r2SCAN+U run on K2WF6 (P42/mnm) finished: average volume per atom = 18.9 Å³/atom
r2SCAN+rVV10 run on SrBa2Sb2 (P21/c, no. 14) finished: average volume per atom = 43.6 Å³/atom
r²SCAN run on Ag2Zn9In (R-3m) finished: average volume per atom = 15.8 Å³/atom
r2SCAN+rVV10 run on La3CaSb4 (Pm-3m, no. 221) finished: average volume per atom = 34.3 Å³/atom
r²SCAN run on CuRhSc3 (Cmcm, no. 63) finished: average volume per atom = 18.7 Å³/atom
r2SCAN+U+rVV10 run on rubidium copper trichloride (RbCuCl3) (C2/c, no. 15) finished: average volume per atom = 24.7 Å³/atom [observed: RbCuCl3 (Pbcn): volume = 25.63 Å³/atom (diffraction)]
r2SCAN+U run on VMgRb2F6 (Fm-3m, no. 225) finished: average volume per atom = 14.0 Å³/atom
r2SCAN+U run on MnMgCaF6 (P-31c, no. 163) finished: average volume per atom = 12.8 Å³/atom
r²SCAN run on Zn2AuMn (Fm-3m, no. 225) finished: average volume per atom = 14.9 Å³/atom
r²SCAN run on Na2CdPt2O6 (C2/m) finished: average volume per atom = 12.7 Å³/atom
r²SCAN run on Nb3MgBi6O18 (P1, no. 1) finished: average volume per atom = 13.8 Å³/atom
r2SCAN+rVV10 run on TcSnBr6 (C2/m, no. 12) finished: average volume per atom = 30.4 Å³/atom
r2SCAN+U run on VSn2F6 (P-3m1, no. 164) finished: average volume per atom = 15.6 Å³/atom
r2SCAN+rVV10 run on C10H14Cl2F5N3Ti (C2/c, no. 15) finished: average volume per atom = 10.4 Å³/atom
r²SCAN run on Ni6Fe3Ge (P21/m, no. 11) finished: average volume per atom = 11.2 Å³/atom
r²SCAN run on SrCdS2O8 (P-3, no. 147) finished: average volume per atom = 13.7 Å³/atom
r²SCAN run on Mn5P4 (I4/m, no. 87) finished: average volume per atom = 15.2 Å³/atom
r2SCAN+rVV10 run on BiPd3Sr2Sb4 (P-4m2, no. 115) finished: average volume per atom = 25.6 Å³/atom
r²SCAN run on MgScS2 (R-3m) finished: average volume per atom = 17.7 Å³/atom
r²SCAN run on GaIn (P21/m, no. 11) finished: average volume per atom = 22.5 Å³/atom
r²SCAN run on Al2FrF7 (P2/m, no. 10) finished: average volume per atom = 15.3 Å³/atom
r²SCAN run on In2AuTi5 (I4/mmm, no. 139) finished: average volume per atom = 18.1 Å³/atom
r²SCAN run on Ti2NbSi (P4/mmm) finished: average volume per atom = 15.7 Å³/atom
r²SCAN run on Y4PtGa12 (Im-3m) finished: average volume per atom = 18.5 Å³/atom
r²SCAN run on Ag4Lu (I4/m, no. 87) finished: average volume per atom = 18.6 Å³/atom [observed: volume = 18.50 Å³/atom (diffraction)]
r²SCAN run on ZrAsSe (Immm, no. 71) finished: average volume per atom = 20.6 Å³/atom
r²SCAN run on Sc4InSnC2 (P-6m2) finished: average volume per atom = 18.4 Å³/atom
r2SCAN+rVV10 run on Ce3BaS6 (P21/m, no. 11) finished: average volume per atom = 26.6 Å³/atom
r²SCAN run on SrLaCuOsO6 (P1) finished: average volume per atom = 12.4 Å³/atom
r2SCAN+U run on Co3AlO6 (C2/m) finished: average volume per atom = 9.7 Å³/atom
r²SCAN run on W2Rh9Zn (P4/mmm) finished: average volume per atom = 14.0 Å³/atom
r2SCAN+rVV10 run on C16H16N4O6S2 (P-1, no. 2) finished: average volume per atom = 9.6 Å³/atom [observed: volume = 10.17 Å³/atom (293 K, diffraction)]